DFT results

| Compound | Symmetry | Case | Theory | Remark | Result | expt. |
|---|---|---|---|---|---|---|
| (103) Bi1 O5 Sc4 surface | I-4m2, tetragonal | - | r2SCAN meta-GGA | - | surface energy per unit area 0.74 J/m2 | - |
| Cr5 O12 | Pbcn, orthorhombic | - | r2SCAN+U | - | ΔH<sub>f</sub> -1.82 eV/atom | formation enthalpy = -2888.9 kJ/mol (298 K) |
| PdPtSe2 | Pmmm | - | r2SCAN meta-GGA | - | ρ 8.76 g/cc; energy relative to the most stable decomposition products 25 meV atom⁻¹; atomization energy per atom 4.08 eV/atom | - |
| Cd2 O16 Se7 | P1, triclinic | temperature: 300 | HSE06 hybrid DFT | - | κ<sub>L</sub>,c (300 K, BTE, HSE06) 0.58 W m⁻¹ K⁻¹ | - |
| CaTiAu2Sn2 | I-42d | - | r2SCAN meta-GGA | - | bulk modulus 89 GPa | - |
| Bi1 Nd2 O2 | I4/mmm, tetragonal | neutral Bi monovacancy, Bi-rich conditions | r2SCAN+rVV10 | - | E<sub>form</sub> 1.30 eV | - |
| (011) As2 Ga1 K1 Zn1 surface | Pnma, orthorhombic | - | r2SCAN+rVV10 | - | surface energy per unit area 0.62 J/m2 | - |
| (231) B6 Sc2 W1 surface | Pbam, orthorhombic | - | r2SCAN meta-GGA | - | surface energy per unit area 2.55 J/m2 | - |
| Co4 Lu1 Y1 | F-43m, cubic | - | r2SCAN meta-GGA | - | magnetic moment per atom 0.69 μ_B/atom | - |
| F8 Li2 O1 S1 Ta2 | P4/n, tetragonal | - | r2SCANh | - | average volume per atom 15.3 Å³/atom | - |
| In2 Se3 | Cmc2<sub>1</sub>, orthorhombic | - | r2SCAN+rVV10 | - | average volume per atom 26.1 Å³/atom | In2 Se3 (R-3m): volume = 27.85 Å³/atom (diffraction) |
| NaCl-type NdO | - | - | r2SCAN meta-GGA | - | average volume per atom 15.9 Å³/atom | - |
| Pt8Te | I4/mmm | - | r2SCAN+rVV10 | - | ΔH<sub>f</sub> 0.03 eV/atom | - |
| LiNbO2 | P63/mmc | temperature: 300 | Boltzmann equation in PET-MAD, on a structure that the potential relaxed and DFT didn't | - | average lattice thermal conductivity at 300 K from the Boltzmann transport equation with a machine-learned potential 13.60 W m⁻¹ K⁻¹; phonon thermal conductivity in the direction of highest conductivity at 300 K from Boltzmann transport calculations with an ML potential 17.98 W m⁻¹ K⁻¹; phonon thermal conductivity κ<sub>ph</sub> in the direction where it is lowest, from the Boltzmann equation with an ML potential at 300 K 4.83 W m⁻¹ K⁻¹; max/min LTC anisotropy at 300 K (MLIP-BTE) 3.72; orientation-averaged phonon thermal conductivity at 300 K excluding phonon-isotope scattering (BTE with MLIP force constants) 13.68 W m⁻¹ K⁻¹; average phonon linewidth as a percentage of frequency at 300 K from a BTE calculation with a machine learning potential (MLP) 2.39 % | - |
| Al1 Cs2 In1 Se4 | C2/c, monoclinic | - | r2SCAN meta-GGA | - | bulk modulus 23 GPa | - |
| Hf8 O15 | P1, triclinic | - | r2SCAN meta-GGA | - | ΔH<sub>f</sub> -3.67 eV/atom | - |
| Ag2 In2 Se1 Te3 | C2, monoclinic | temperature: 900, bands: hse06, carriers: holes, doping: 19 | strained cells' levels (r2SCAN, without spin-orbit coupling) | - | hole deformation potential 2.7 eV | - |
| C2 F20 Fe4 O5 Sb2 | P1, triclinic | - | r2SCAN+U+rVV10 | - | ΔH<sub>f</sub> -2.27 eV/atom | - |
| SmMg3Bi | P4/nmm | - | DFT (PBEsol) | 4f moments left out | magnetic moment per atom 0.00 μ_B/atom | - |
| (11-20) Ca1 Co1 Gd1 Ni3 surface | R3m, rhombohedral | - | r2SCAN meta-GGA | - | WF 3.20 eV | - |
| delafossite CuInO<sub>2</sub> | R-3m, rhombohedral | carriers: holes | full matrix elements in PBEsol, on HSE06's bands | - | mobility of holes computed using the full matrix elements 11 cm²/(V s) | - |
| La2NiOs3 | R-3m | (0001) surface, no spin | r2SCAN meta-GGA | - | WF 2.17 eV | - |
| Al1 Be2 Cu1 Se4 | I-4, tetragonal | temperature: 300 | Boltzmann equation in the hybrid HSE06 | - | orientation-averaged phonon thermal conductivity at 300 K calculated with the HSE06 hybrid functional 14.8 W m⁻¹ K⁻¹; smallest eigenvalue of κ<sub>lat</sub> (HSE06, phonon BTE, T = 300 K) 14.51 W m⁻¹ K⁻¹; anisotropy factor κ<sub>lat</sub>(max)/κ<sub>lat</sub>(min) at T = 300 K from the BTE with the HSE06 hybrid functional 1.03; average phonon broadening relative to mode frequency at 300 K from the BTE with the HSE06 hybrid functional 0.83 %; coherence fraction κ<sub>C</sub>/κ<sub>L</sub> at 300 K (HSE06, BTE) 0.64 % | - |
| PbBi2Te4 | C2/c | - | HSE06 hybrid DFT | - | theoretical band gap E<sub>g</sub> 1.40 eV | PbBi2Te4 (phase not stated): band gap = 0.2 eV (approximate) |
| PtGe2P2 | P21/c | - | r2SCAN meta-GGA | - | magnetic moment per atom 0.00 μ_B/atom | - |
| (11-20) Cu4 Ge3 Li7 Mg1 Si1 surface | R3m, rhombohedral | - | r2SCAN+rVV10 | - | surface energy per unit area 1.11 J/m2 | - |
| As2 Cu1 Ga1 Ge1 P2 Si1 | P1, triclinic | - | MPB, on r2SCAN with the gap of HSE06 | - | smallest distance between the centers of two waveguides for 1550 nm light 956 nm | - |
| Pd2HfS6 | P-3m1 | - | HSE06 hybrid DFT | - | theoretical smallest direct gap 1.18 eV | - |
| As4 Cd4 Si1 | P2<sub>1</sub>, monoclinic | spin-paired calculation | r2SCAN+rVV10 | - | ΔH<sub>f</sub> -0.13 eV/atom | - |
| Cs1 Hg2 Mo2 Nb1 Se4 Te2 | Cm, monoclinic | - | r2SCAN+rVV10 | - | theoretical band gap E<sub>g</sub> 0.81 eV | - |
| Cl2 Hf1 O1 | Immm, orthorhombic | - | HSE06 hybrid DFT | - | theoretical smallest direct gap 3.95 eV | - |
| H1 Mo1 O2 | P2<sub>1</sub>/m, monoclinic | - | r2SCAN+U | - | bulk modulus 104 GPa | - |